Simulation summary

Hf4IrAg (space group P4/mmm) | mBEEF | V/N: 19 Å³/atom
CuH4WNS4 (space group I-4) | rVV10 | V/N: 16 Å³/atom
Sc2GeSb2Te7 (space group P-3m1), (0001) in-plane biaxial strain of +1% | r2SCAN+rVV10 | V/N: 31 Å³/atom
MgZnTe2 (space group R3m) | PET-OMat-S (machine-learned potential) | V/N: 32 Å³/atom
AuInSn (space group R-3m) | PBEsol | V/N: 24 Å³/atom
GaI (space group C2/m) | r2SCAN+D3(BJ) | V/N: 37 Å³/atom
ZnSnSb2 (space group I-42d) | GAM | V/N: 35 Å³/atom
HfReSe2Te2 (space group P-6m2) | rVV10 | V/N: 26 Å³/atom
WMoIrCo (space group Pmmm), (001) in-plane biaxial strain of +1.2% | HSE06 | V/N: 14 Å³/atom
BiRhI6 (space group C2) | rVV10 | V/N: 39 Å³/atom
Al2B6N5P3 (space group P3m1), (0001) in-plane biaxial strain of -1.5% | PET-OMAD-S (machine-learned potential) | V/N: 9 Å³/atom
Cd2HgS2Te (space group Imm2) | Stillinger-Weber (force field) | V/N: 28 Å³/atom
fluorite-type CoSi2 (space group Fm-3m) | r2SCAN | V/N: 13 Å³/atom [experiment: volume 12.87 Å³/atom (diffraction)]
KAuO2 (space group C2/m) | HSE06 | V/N: 17 Å³/atom [experiment: KAuO2 (Pmmm): volume 15.75 Å³/atom (diffraction)]
Pt3Cd (space group R-3m) | HSEsol+SOC | V/N: 16 Å³/atom
InGa2Al3Sb6 (space group P3m1) | optB88-vdW | V/N: 31 Å³/atom
ordered Cd0.75Zn0.25S0.25Te0.75 (space group P3m1) | BEEF-vdW | V/N: 33 Å³/atom
MgScIrPt (space group P4mm) | r2SCAN | V/N: 16 Å³/atom
TiPtGe (space group P-6m2) | SevenNet-l3i5 (machine-learned potential) | V/N: 16 Å³/atom
TiAs2O6ClF (space group P3) | BEEF-vdW | V/N: 18 Å³/atom
Cd3Zn2Se2Te3 (space group Imm2) | LDA | V/N: 28 Å³/atom
ordered AlP0.5Sb0.5 (space group P3m1), P = 2 GPa | PET-MAD-S 1.6 (machine-learned potential) | V/N: 24 Å³/atom
ordered ZrTe0.25S0.75 (space group Pmm2) | MACE-MPA-0 (machine-learned potential) | V/N: 20 Å³/atom
ScCo4Zn (space group F-43m), uniaxial [111] strain of +1.5% | HSE06 | V/N: 14 Å³/atom